{"formula": "chalcopyrite-type ZnSiP₂", "xc": "MS2", "atomic volume [Å^3/atom]": 18.8}
{"formula": "tetragonal SrO₂", "sg": "I4/mmm, no. 139", "xc": "MACE-MPA-0 (a learned potential that was trained on PBE), at its own relaxed structure and not DFT's", "atomic volume [Å^3/atom]": 14.8, "measured": "volume 13.76 Å³/atom (diffraction)"}